Calculated properties

1. Gd-Zr-Pd compound GdZr₂Pd₂ [I4/mmm]: r2SCAN V/N 22.9 Å³ per atom
2. tetragonal molybdenum digermanide: r2SCAN+SOC V/N 15.0 Å³ per atom; vs expt.: MoGe2 (Pnma): volume 15.65 Å³/atom (diffraction)